Calculated properties

trigonal GeO2 [P3121], temperature: 300 | Boltzmann equation in PET-MAD, on a structure that the potential relaxed and DFT didn't | isotropic average of the lattice thermal conductivity κl at 300 K from MLP-based BTE calculations 6.74 W/(m·K) | lattice thermal conductivity along the most conductive direction at 300 K from the Boltzmann transport equation with a machine-learned potential 10.39 W/(m·K) | smallest eigenvalue of κ_lat (ML potential, phonon BTE, T = 300 K) 4.91 W/(m·K) | κph anisotropy ratio (max/min, 300 K, MLFF + BTE) 2.12 | direction-averaged LTC in the isotopically pure limit at 300 K (MLP-based phonon BTE) 6.82 W/(m·K) | average phonon linewidth-to-frequency ratio at 300 K from the Boltzmann transport equation with a machine-learned interatomic potential 1.62 % [experiment: GeO2 (P42/mnm): thermal conductivity = 52.9 W/(m K) (film, 1100 nm, along c, 300 K, time-domain thermoreflectance)]
monoclinic Sr6La2Al4O15 [Cc], temperature: 300 | Boltzmann equation in PET-MAD, on a structure that the potential relaxed and DFT didn't | isotropic average of the lattice thermal conductivity κl at 300 K from MLP-based BTE calculations 0.97 W/(m·K) | smallest eigenvalue of κ_lat (ML potential, phonon BTE, T = 300 K) 0.88 W/(m·K) | κph anisotropy ratio (max/min, 300 K, MLFF + BTE) 1.18 | direction-averaged LTC in the isotopically pure limit at 300 K (MLP-based phonon BTE) 0.97 W/(m·K) | average phonon linewidth-to-frequency ratio at 300 K from the Boltzmann transport equation with a machine-learned interatomic potential 5.02 % | relative coherence contribution to the lattice thermal conductivity at 300 K (BTE, machine-learned potential) 66.08 %
MgSb2 [I4122], temperature: 300 | Boltzmann equation in PET-MAD, on a structure that the potential relaxed and DFT didn't | isotropic average of the lattice thermal conductivity κl at 300 K from MLP-based BTE calculations 3.88 W/(m·K) | lattice thermal conductivity along the most conductive direction at 300 K from the Boltzmann transport equation with a machine-learned potential 4.75 W/(m·K) | smallest eigenvalue of κ_lat (ML potential, phonon BTE, T = 300 K) 3.44 W/(m·K) | κph anisotropy ratio (max/min, 300 K, MLFF + BTE) 1.38 | direction-averaged LTC in the isotopically pure limit at 300 K (MLP-based phonon BTE) 3.92 W/(m·K) | average phonon linewidth-to-frequency ratio at 300 K from the Boltzmann transport equation with a machine-learned interatomic potential 1.00 %
rhombohedral CaScHf2Ni2CuSn2Sb2 [R3m], temperature: 300 | Boltzmann equation in PET-MAD, on a structure that the potential relaxed and DFT didn't | isotropic average of the lattice thermal conductivity κl at 300 K from MLP-based BTE calculations 4.02 W/(m·K) | lattice thermal conductivity along the most conductive direction at 300 K from the Boltzmann transport equation with a machine-learned potential 5.02 W/(m·K) | smallest eigenvalue of κ_lat (ML potential, phonon BTE, T = 300 K) 2.03 W/(m·K) | κph anisotropy ratio (max/min, 300 K, MLFF + BTE) 2.47 | direction-averaged LTC in the isotopically pure limit at 300 K (MLP-based phonon BTE) 4.06 W/(m·K) | average phonon linewidth-to-frequency ratio at 300 K from the Boltzmann transport equation with a machine-learned interatomic potential 0.95 %